Calculated properties

CaGa4O7 (C2/c), V_O^{0} defect (site 1 of 4), simulation box of 24 atoms by PBE0@PBE → theoretical widest gap near the Fermi level 4.379 eV, theoretical gap between filled and empty levels 4.379 eV
Hf2ZrS6, V_Hf^{0} defect in a sheet, simulation box of 36 atoms by PBEsol (remark: doubtful: the moment doesn't fit the electron count, so bands are partly filled on this k-mesh) → theoretical widest gap near the Fermi level 1.106 eV, theoretical gap between filled and empty levels 0.000 eV
Ga3Al2P4As (Imm2) by HSE06 → theoretical widest gap near the Fermi level 2.086 eV, theoretical gap between filled and empty levels 2.086 eV
Al4GeSiS10 (Pmn21) by HSE06 → theoretical widest gap near the Fermi level 3.078 eV, theoretical gap between filled and empty levels 3.078 eV
Mo4S4SeTe3 (Pm), Se_Te^{0} defect (site 3 of 3), simulation box of 24 atoms by r2SCAN+D3(BJ) → theoretical widest gap near the Fermi level 0.874 eV, theoretical gap between filled and empty levels 0.874 eV
ScPb2NbO6 (Amm2) by optB88-vdW → theoretical widest gap near the Fermi level 2.867 eV, theoretical gap between filled and empty levels 2.867 eV [lab value: ScPb2NbO6 (alloy, Pm-3m): band gap 3.2 eV (optical absorption edge)]
β-Ge3N4 by HSEsol → theoretical widest gap near the Fermi level 3.669 eV, theoretical gap between filled and empty levels 3.669 eV
Ga2SeS (P3m1), V_Se^{0} defect (site 1 of 4), simulation box of 48 atoms by HSE06@PBE → theoretical widest gap near the Fermi level 1.131 eV, theoretical gap between filled and empty levels 1.131 eV